Calculated properties

formula, symmetry, method, optical birefringence, n, experiment
AlVO3, "R-3, no. 148", "HSE06, on the structure from r2SCAN+U, of the electrons alone, at long wavelengths", 0.131, 2.067, -
Bi24B2O39, "P1, no. 1", "r2SCANh, of the electrons alone, at long wavelengths", 0.028, 2.276, -
Sr3Ge2Sb4, "P2_1/c, no. 14", "r2SCAN, of the electrons alone, at long wavelengths", 0.288, 3.444, -
β-Li2TiO3, C2/c, "HSE06, of the electrons alone, at long wavelengths", 0.270, 2.014, -
KTbPdO3, "C2/m, no. 12", "HSE06, of the electrons alone, at long wavelengths", 0.307, 2.066, -
Tl2ZnSnS4, I-42m, "r2SCAN, of the electrons alone, at long wavelengths", 0.205, 2.699, -
ZnAlON, "Pca2_1, no. 29", "r2SCANh, of the electrons alone, at long wavelengths", 0.018, 1.984, -
ZnSn(BO3)2, "R-3, no. 148", "r2SCANh, of the electrons alone, at long wavelengths", 0.106, 1.828, -
Be2Sn2As3P, "C2, no. 5", "r2SCANh, of the electrons alone, at long wavelengths", 0.103, 3.219, -
NaErMo2O8, I-4, "r2SCANh, of the electrons alone, at long wavelengths", 0.008, 1.956, -
LiMgGaF6, P42nm, "r2SCAN0, of the electrons alone, at long wavelengths", 0.016, 1.411, -
Sr2Ta2O7, "Cmcm, no. 63", "HSE06, of the electrons alone, at long wavelengths", 0.068, 1.971, -
alpha-Gd2Mo3O12, -, "HSE06, on the structure from r2SCAN+U, of the electrons alone, at long wavelengths", 0.053, 1.972, "Gd2Mo3O12 (orthorhombic, Pba2): refractive index 1.8762 (single crystal, at 457.9 nm, middle principal value)"
SnWO4, "Pnna, no. 52", "r2SCANh, of the electrons alone, at long wavelengths", 0.230, 2.436, -
Hf3ZrO8, "P1, no. 1", "r2SCAN, of the electrons alone, at long wavelengths", 0.087, 2.149, -
Ge3Si, "P-4m2, no. 115", "r2SCANh, of the electrons alone, at long wavelengths", 0.005, 3.683, -
Ag4Bi2O5, Pnna, "r2SCANh, of the electrons alone, at long wavelengths", 0.094, 2.413, -
SrGa2As2, "P2/m, no. 10", "r2SCAN, of the electrons alone, at long wavelengths", 0.134, 3.403, -
Sr4Hf3TiO12, P-1, "PBE0, of the electrons alone, at long wavelengths", 0.013, 2.031, -
Li2Cr2O7, "C2/c, no. 15", "r2SCAN, of the electrons alone, at long wavelengths", 0.137, 1.812, -
Rb2Zn2O3, "C2/m, no. 12", "r2SCAN, of the electrons alone, at long wavelengths", 0.125, 1.873, -
SrTi5O11, P21/c, "r2SCANh, of the electrons alone, at long wavelengths", 0.064, 2.237, -
Zn3MnS4, "I-42m, no. 121", "HSE06, on the structure from r2SCAN+rVV10, of the electrons alone, at long wavelengths", 0.000, 2.262, -
tetragonal CsN3, -, "r2SCANh, of the electrons alone, at long wavelengths", 0.169, 1.584, -
CuAlSeS, "I2_12_12_1, no. 24", "B3LYP, of the electrons alone, at long wavelengths", 0.018, 2.387, -
CaHo2ZrN4, "Fmm2, no. 42", "r2SCAN, of the electrons alone, at long wavelengths", 0.107, 2.861, -
post-perovskite Fe2O3, "Cmcm, no. 63", "HSE06, on the structure from r2SCAN+U, of the electrons alone, at long wavelengths", 0.277, 2.665, "Fe2O3 (haematite, R-3c): size of the birefringence 0.28 (at 589 nm); Fe2O3 (trigonal, R-3c): refractive index 3.042 (293 K)"
La3Ga5GeO14, P321, "r2SCAN, of the electrons alone, at long wavelengths", 0.002, 1.951, -
cubic KNbO3, -, "B3LYP, of the electrons alone, at long wavelengths", 0.000, 2.302, "KNbO3 (Amm2): size of the birefringence 0.1478 (single crystal), refractive index 2.3"
YAl3N4, "Cm, no. 8", "r2SCANh, of the electrons alone, at long wavelengths", 0.070, 2.193, -
ScSbS3, "Pnma, no. 62", "r2SCAN, of the electrons alone, at long wavelengths", 0.214, 2.844, -
rhombohedral BiFeO3, R3c, "HSE06, on the structure from r2SCAN, of the electrons alone, at long wavelengths", 0.135, 2.512, "size of the birefringence 0.34 (at 550 nm, optically negative, 297 K, retardation measured on an oblique cut); BiFeO3 (R3c): refractive index 2.6 (film, at 635 nm, approximate, on quartz, grown at 700 °C, transmission)"